formula  space group  system  experimental value  theory  remark  result
Sr2PdO3  Immm  -  volume 15.05 Å³/atom (diffraction)  PBEsol  -  volume 14.8 Å³ per atom
CoNiCu  P3m1  -2% uniaxial strain along [1-100]  -  PBEsol  -  net magnetic moment 0.73 μB per atom
Ge8S3Se4Te  #6  +1.5% shear deformation between [001] and [010]  -  PBE0@PBE  -  calculated band gap 1.63 eV
ordered Ti0.5Zr0.5N  #187  -  -  PBEsol  -  density of states within about 0.2 eV of the Fermi level 0.273 states/eV per atom
Hf2Nb2CrC5  R3m  -  -  PBEsol  -  density of states within about 0.2 eV of the Fermi level 0.429 states/eV per atom; spin polarisation near the Fermi level 22.86 %; largest spin moment on one atom 1.444 μB
RbFeSi3O8  #5  -  -  PBE+U  -  net magnetic moment 0.00 μB per atom
zinc-blende mercury(II) telluride  -  -  HgTe (zinc blende, F-43m): highest zone-centre phonon 116 cm⁻¹ (film, 1.5 K, resonant Raman scattering)  Stillinger-Weber (force field)  without LO-TO splitting  highest zone-center phonon frequency 171 cm⁻¹
HfSiTe  P4/nmm  -  volume 21.84 Å³/atom (diffraction)  PBE+D3(BJ)  -  volume 20.8 Å³ per atom
WMo6  R-3  -3% biaxial strain in the (0001) plane  -  PBE  -  density of states within about 0.2 eV of the Fermi level 0.595 states/eV per atom
Fe2OS  P3m1  -  -  PBEsol  not the ground state; doubtful  formation energy -0.68 eV per atom
InGa2P3  #119  under uniaxial strain of -3.6% in the [100] direction  -  PBEsol  doubtful  static dielectric constant 13.1
NaAlTe2  #140  -  -  PBEsol  -  mean electron effective mass 0.28 electron masses
PtAg4  #71  -  -  PBEsol  -  density 12.84 g/cm³; mean distance to the nearest neighbour 2.813 Å; lattice constant a 2.831 Å; lattice constant b 4.036 Å; lattice constant c 14.19 Å; mean distance from the Ag site to its 12 nearest neighbours 2.843 Å
In5BN6  #157  -  -  r2SCAN+D3(BJ)-ATM  -  volume 13.4 Å³ per atom
rhombohedral molybdenum(IV) sulfide  -  -0.75% (0001) biaxial strain  unstrained MoS2 (P63/mmc): highest zone-centre phonon 470 cm⁻¹ (300 K, infrared reflectivity)  SevenNet-l3i5+D3(BJ) (machine-learned potential)  without LO-TO splitting  highest zone-center phonon frequency 462 cm⁻¹
GeSi2  #156  -  -  GW (G0W0 from PBE)  -  calculated band gap 1.02 eV
ordered Rb0.5Li0.5Au  #123  2 GPa  -  PBE  -  density of states within about 0.2 eV of the Fermi level 0.207 states/eV per atom
ZnPbSSe  #160  -  -  PET-MAD-S 1.6 (machine-learned potential)  -  lowest optical phonon at the zone centre (negative if imaginary) 33.94 cm⁻¹
fcc cobalt metal  -  -  volume 11.13 Å³/atom (291 K, diffraction)  r²SCAN  -  volume 10.9 Å³ per atom
Lu2Ge2O5  P-3m1  -  -  rVV10  -  lowest optical phonon at the zone centre (negative if imaginary) -174.5 cm⁻¹
PtGe  F-43m  on the lattice of SnGe  -  PBE  without LO-TO splitting  highest zone-center phonon frequency 112 cm⁻¹
CaFe2Te4  #74  -  -  AM05  -  density of states within about 0.4 eV of the Fermi level 1.179 states/eV per atom; largest spin moment on one atom 2.081 μB
heazlewoodite-type nickel subselenide  -  -1.5% (0001) biaxial strain  -  revPBE  -  density of states within about 0.2 eV of the Fermi level 0.398 states/eV per atom
ScInO3  #155  +2% (0001) biaxial strain  -  r²SCAN  -  volume 12.6 Å³ per atom